Computed values

C4H10 [P21/c], at 4 GPa; HSE06+D3; average volume per atom: 6.1 Å3/atom
Cu4MgP2 [P42/mnm]; r²SCAN; average volume per atom: 13.5 Å3/atom
Rb2MoBr5I [I4mm]; PBEsol; average volume per atom: 32.8 Å3/atom
RhThAs [F-43m]; PBEsol; average volume per atom: 22.3 Å3/atom
Bi2Te3 [C2/m], at 2 GPa; GFN1-xTB (tight binding); average volume per atom: 27.0 Å3/atom [observed: Bi2Te3 (R-3m) at ambient pressure: volume = 33.87 Å³/atom (diffraction)]
W2Ta3 [I4/mmm]; PBEsol; average volume per atom: 16.7 Å3/atom
C2HgN2 [I-42d]; r2SCAN+D3(BJ); average volume per atom: 20.0 Å3/atom [observed: volume = 20.64 Å³/atom (diffraction)]
FeCuBr2I2 [P1], (001) biaxial strain, ε = +1%; PBEsol; average volume per atom: 31.7 Å3/atom